When CdZn4S5 (alloy, F-43m) is measured, the band gap is 3.25 eV (film, 190 nm, optical absorption). We ran HISS on CdZn4S5 [R3m, no. 160] (on the lattice of CdZn4Se5) and found that its theoretical minimum vertical band gap is 2.803 eV.

We ran PBEsol+D3 on K2HgSiS3Se [Cm, no. 8] and found that its theoretical minimum vertical band gap is 1.792 eV.

When ZnMg3S3Se [R3m] (+1% biaxial strain in the (11-20) plane) is calculated with sX-LDA, the theoretical minimum vertical band gap is 2.719 eV.

When SnZnSe2 [R3m, no. 160] (at 1 GPa) is calculated with r2SCAN0, the theoretical minimum vertical band gap is 1.765 eV.